Simulation summary

Crystal, Space group, System, Functional, Remark, Result, lab value
orthorhombic Y2CuGe, "Amm2, No. 38", -, DFT (LDA), -, density of states within about 0.2 eV of the Fermi level 0.873 states/eV per atom; mean Fermi velocity 2.253 10⁵ m/s, -
trigonal VAlC2, "P3m1, No. 156", -, hybrid DFT (HSE06), doubtful: it relaxed to a cell whose proportions differ from the given one's by over 8%; without LO-TO splitting, top optical phonon 779 cm-1, -
orthorhombic CsAg2F3, "Immm, No. 71", -, DD-r²SCANH, -, calculated band gap 4.21 eV, -
MgSb2O6, C2/m, -, optB88-vdW, -, mean electron mass 0.27 m_e, -
orthorhombic SiH3I, "Pmn2_1, No. 31", -, HSE06+D3, -, calculated band gap 4.81 eV, -
monoclinic SnMoSe4, "Cm, No. 8", -, rVV10, -, lowest optical phonon at the zone centre (negative if imaginary) 48.61 cm⁻¹, -
orthorhombic Ta5V, "Cmmm, No. 65", "+2.25% biaxial strain in the (010) plane, other dimensions held", SevenNet-l3i5 (machine-learned potential), without LO-TO splitting, top optical phonon 194 cm-1, -
tetragonal YNbO4, I41/a, -, MVS, -, calculated band gap 4.49 eV, "YNbO4 (monoclinic fergusonite, C2/c): band gap 4.55 eV (powder, UV-vis diffuse reflectance)"